Computed values

crystal; symmetry; system; theory; remark; result; experiment
α-GeSe; Pnma; two-dimensional (2D) nanosheet, 4 ML; LDA; -; electron affinity 4.04 eV; GeSe (Pnma): electron affinity = 4.27 eV (ionisation energy less the band gap)
trigonal BaSrPt2As2; P-3m1; Ca_Ba, site fraction 1/4; PBEsol; -; "lattice constant a 4.252 Å; lattice constant c 9.143 Å; mean distance from the doped site to its 12 nearest neighbours 3.364 Å; change in volume per atom -1.847 %"; -
rhombohedral HgCdSTe; R3m; (11-20)-oriented surface, 6.6 Å thick film; PBEsol; -; surface energy 0.25 J/m2; -
cubic VC; -; (001)-oriented surface, 14.4 Å thick film; PBEsol; -; work function 4.34 eV; VC (Fm-3m): work function = 3.85 eV (298 K)
trigonal NaLiS2; P3m1; -; PBE; -; mean electron effective mass 0.48 m_e; -
orthorhombic MgZn2Te3; Imm2; (100)-oriented surface, 4.4 Å thick film; r2SCAN; -; electron affinity 2.74 eV; -
Li2TaNbO6; C2; -; optB88-vdW; -; formation energy -2.87 eV/atom; -
tetragonal CaCuO2; P4/mmm; Ag_Cu, 25% Ag-doped; PBE; -; "lattice constant a 3.956 Å; lattice constant c 3.191 Å; mean distance from the doped site to its 4 nearest neighbours 2.094 Å; change in volume per atom 3.873 %"; -
monoclinic WIrO4; P2_1/c; -; r2SCAN; -; formation energy -1.49 eV/atom; -
orthorhombic ZrSe2; Pca2_1; (100)-oriented surface, 6.7 Å thick film; PBE; -; calculated smallest direct gap 0.832 eV; bulk ZrSe2 (P-3m1): smallest direct gap = 1.61 eV
monoclinic ZnN2H4Se; P2_1; Zn_Se^0, calculated in a cell of 32 atoms; r2SCAN; -; "calculated widest gap near the Fermi level 1.634 eV; calculated gap between filled and empty levels 0.000 eV"; -
face-centered cubic In; -; Ga_In, site fraction 1/27; r2SCAN; -; substitution energy 0.28 eV; -
cubic SrF2; Fm-3m; (111) surface, 10.2 Å film; PBE; -; calculated smallest direct gap 6.389 eV; -
B1 AgBr; -; -; r2SCAN+rVV10; -; calculated band gap 1.19 eV; band gap = 2.81 eV
monoclinic Ni3Al4; C2/m; (110)-oriented surface, 10.9 Å thick film; PBE; -; density of states within about 0.2 eV of the Fermi level 0.527 states/eV per atom; -
tetragonal Na5Cd2As3; I4/mmm; V_Cd^0, calculated in a cell of 30 atoms; PBEsol; -; density of states within about 0.4 eV of the Fermi level 0.407 states/eV per atom; -
orthorhombic Cd2HgSTe2; Imm2; (010)-oriented surface, 8.9 Å thick film; LDA; -; ionization energy 5.27 eV; -
AlBN2; Cm; (010) surface, 8.2 Å film; HSE06@PBE; -; ionization energy 5.60 eV; -
PtGa; P213; -; PBE; doubtful: it includes the strain energy of another functional's geometry; formation energy -0.59 eV/atom; formation enthalpy = -114.6 kJ/mol (298 K, direct synthesis calorimetry)
hexagonal NbWTe4; P-6m2; V_W^0, 24 atoms per supercell, pure elements as reference; rev-vdW-DF2; -; formation energy 2.23 eV; -
glaserite-type K3NaCr2O8; -; Sr_K (14-fold site), site fraction 1/6; r2SCAN; doubtful; substitution energy -1.83 eV; -
rhombohedral In2PSb; R3m; Sn_Sb, site fraction 1/7; LDA; doubtful: it includes the strain energy of another functional's geometry; substitution energy 0.69 eV; -
monoclinic Mn2Fe3; C2/m; -; SevenNet-0 (machine-learned potential); -; volume 10.6 Å³/atom; -
monoclinic GeSiN2O; Cc; (010)-oriented surface, 5.7 Å thick film; PBE; -; calculated band gap 1.97 eV; -